DFT results

[r²SCAN] InAl5Sb6 (space group C222): formation energy from the elements = -0.25 eV atom⁻¹
[rigid-ion Morse (force field)] rock-salt ZnO (space group Fm-3m), -1% uniaxial strain along [001]: mean atomic volume = 9.0 Å³ per atom [experiment: unstrained ZnO (P63mc): volume 11.80 Å³/atom (diffraction)]
[r2SCAN+rVV10] Co₂NiAl (space group P4/mmm): mean atomic volume = 11.2 Å³ per atom
[r2SCAN+D3(BJ)] CaHOF (space group Pmn2₁): orientationally averaged electronic relative permittivity εr,∞ = 2.345, long-wavelength index of refraction (isotropic average) = 1.531
[r2SCAN+D4] Ca₂MgO₃ (space group P3̄m1): mean atomic volume = 12.2 Å³ per atom
[r²SCAN] gallium antimonide, -1.5% equibiaxial strain in (110): lowest optical-branch frequency at the BZ center (negative for an imaginary mode) = 226.2 1/cm, isotropic average of the lattice thermal conductivity tensor at 300 K = 38.89 W/mK, lattice thermal conductivity (κxx + κyy + κzz)/3 at 300 K with one isotope per element = 40.00 W/mK [experiment: unstrained GaSb (zincblende, F-43m): thermal conductivity 33 W/(m K) (298 K)]
[LDA] Ag3Cu (space group Pmm2): mean density of states in a window of roughly ±0.2 eV centred on EF = 0.296 states/eV per atom, average Fermi velocity = 11.39 10⁵ m/s, direction-averaged Drude plasma frequency = 8.806 eV, direction-averaged ρλ = 8.167 10⁻¹⁶ Ω m²
[mBEEF] Ba₄O₃ (space group P4̄3m), +1.2% equibiaxial strain in (111): strain energy = 1.158 meV atom⁻¹, mean biaxial stress (tension positive) = 0.628 GPa
[PBEsol] Tl₂SiSe₃ (space group P1̄), -2.4% (001) biaxial strain, out-of-plane dimension fixed: strain energy = 5.226 meV atom⁻¹, mean biaxial stress (tension positive) = -1.369 GPa
[PBEsol] HgP₂ (space group Pna2₁) (remark: doubtful): conduction-band effective mass = 0.23 m₀
[TM] Sb₂Te₅ (space group Fdd2): mean atomic volume = 38.7 Å³ per atom
[mBEEF] low-pressure magnesium boron nitride, -1.5% uniaxial strain parallel to [11̄00]: mean atomic volume = 12.2 Å³ per atom [experiment: unstrained Mg3BN3 (P63/mmc): volume 12.46 Å³/atom (diffraction)]
[r²SCAN] Rb₂KTcO₄ (space group I4̄): mean atomic volume = 20.1 Å³ per atom
[r²SCAN] CaSi₂Al₂ (space group P4/nmm), with the lattice vectors of CaGa₂Al₂: mean density of states in a window of roughly ±0.2 eV centred on EF = 0.492 states/eV per atom
[PBEsol] Rb₂CuAuC₄ (space group Pmmm) (remark: doubtful): harmonic mean of the directional hole effective masses = 0.974 m₀
[LDA+U] Y2VAsO8 (space group I-4m2): calculated band gap Eg = 3.58 eV